Computed values

TaVN2 (Cm, #8) by MACE-MPA-0 (machine-learned potential) (remark: doubtful: it relaxed to a cell whose proportions differ from the given one's by over 8%) → V/N 11.5 Å3/atom
Cd3ZnTe4 (P-43m, #215) by PBE → V/N 34.5 Å3/atom
luzonite-type Ga3AlAs4, (001) biaxial strain, ε = +2.4% by GFN1-xTB (tight binding) → V/N 23.9 Å3/atom
BFO (R3c, #161), (0001) biaxial strain, ε = -0.5% by PET-OMat-S (machine-learned potential) (remark: not the ground state) → V/N 12.8 Å3/atom [experiment: unstrained BiFeO3 (R3c): volume 12.46 Å³/atom (298 K, diffraction)]
In2GaAs3 (Cc) by PBE → V/N 27.5 Å3/atom
InAlP2 (Cm, #8) by PBEsol → V/N 22.8 Å3/atom
TaNbMo2S8 (Imm2, #44), (010) biaxial strain, ε = +1% by PBE+D3(BJ) → V/N 18.3 Å3/atom
SnPbGe2 (Cm, #8) by r²SCAN → V/N 30.2 Å3/atom
B1 scandium mononitride by PET-MAD-S 1.6 (machine-learned potential) → V/N 11.2 Å3/atom [experiment: volume 10.94 Å³/atom (diffraction)]
pyrite-type palladium diselenide, (111) biaxial strain, ε = +0.8% by PET-MAD-S 1.6 (machine-learned potential) → V/N 20.6 Å3/atom [experiment: unstrained PdSe2 (Pbca): volume 21.20 Å³/atom (diffraction)]
MgZn2O3 (P3m1, #156), under an applied pressure of 8 GPa by PBE → V/N 11.6 Å3/atom
LiCaBi (F-43m) by MACE-MPA-0 (machine-learned potential) → V/N 31.0 Å3/atom
HfZr3S8 (C2/c) by MACE-MPA-0+D3(BJ) (machine-learned potential) → V/N 20.1 Å3/atom
MgCd2Zn3O6 (Cm, #8), +1.5% strain applied along the [001] axis by PBEsol → V/N 13.3 Å3/atom
iron(III) oxide (R-3c, #167), -1% strain applied along the [0001] axis by PBE → V/N 8.8 Å3/atom [experiment: unstrained Fe2O3 (R-3c): volume 10.06 Å³/atom (diffraction)]
wurtzite CdTe (P63mc) by BLYP → V/N 38.6 Å3/atom [experiment: CdTe (F-43m): volume 34.01 Å³/atom (diffraction)]